Ag2MgSiO4 (I-4), at 2 GPa; SCAN; mean atomic volume: 12.6 Å³/atom
AgNCO (Pm); r2SCAN+D3(BJ); mean atomic volume: 13.6 Å³/atom
Ag<sub>4</sub>Mg<sub>5</sub>Tl (P4/mmm); r2SCAN; mean atomic volume: 19.1 Å³/atom
SnSi<sub>4</sub>C (Imm2), biaxial ε<sub>∥</sub> = -1.2%, (001) plane; PET-OMAD-S (machine-learned potential); mean atomic volume: 18.1 Å³/atom
Hf<sub>2</sub>WSi<sub>3</sub>C<sub>6</sub> (P3m1); r2SCAN; mean atomic volume: 12.6 Å³/atom
MgZr<sub>4</sub>In<sub>5</sub> (P4/mmm); PET-OMAD-S (machine-learned potential); mean atomic volume: 21.3 Å³/atom
CuInSn (F-43m); PBEsol; mean atomic volume: 21.1 Å³/atom
CdCN<sub>2</sub> (R-3m); r2SCAN; mean atomic volume: 13.3 Å³/atom [measured: volume 13.10 Å³/atom (diffraction)]
Al3NbW2Ag2 (Pmm2), at 3 GPa; SOGGA; mean atomic volume: 15.5 Å³/atom
inverse Heusler Ti<sub>2</sub>FeGa (F-43m); r2SCAN; mean atomic volume: 13.8 Å³/atom
AuCu<sub>5</sub> (Pmmn), -0.75% uniaxial deformation along [001]; PET-OMat-S (machine-learned potential); mean atomic volume: 12.9 Å³/atom
Ca8Mg5Zn (Cmmm); r2SCAN; mean atomic volume: 32.3 Å³/atom
PdCoO<sub>2</sub> delafossite, +2% uniaxial deformation along [0001]; r2SCAN; mean atomic volume: 10.3 Å³/atom
anti-CdI2-type Ta<sub>2</sub>C, biaxial ε<sub>∥</sub> = -1.5%, (11-20) plane; PET-OMat-S (machine-learned potential); mean atomic volume: 13.7 Å³/atom [measured: unstrained Ta2C (P-3m1): volume 13.77 Å³/atom (293 K, diffraction)]
UCo<sub>2</sub>Ni<sub>2</sub>In (Imm2); r2SCAN; mean atomic volume: 13.8 Å³/atom
Al2H2FBr3 (P3m1); rev-vdW-DF2; mean atomic volume: 15.6 Å³/atom